DFT results

SnH4 (C2/c), at 8 GPa by rVV10 => cell volume per atom 10 Å³/atom
ordered ZnS0.5Se0.5 (P3m1, #156), +0.5% (0001) biaxial strain by PBEsol => cell volume per atom 21 Å³/atom
Ti3Cu4 (I4/mmm, #139), uniaxially strained by -1% along [001] by r2SCAN => cell volume per atom 14 Å³/atom [expt.: unstrained Ti3Cu4 (I4/mmm): volume 13.86 Å³/atom (diffraction)]
Ag4SnSb (P4/mmm, #123), +1.5% (110) biaxial strain by OFR2 => cell volume per atom 20 Å³/atom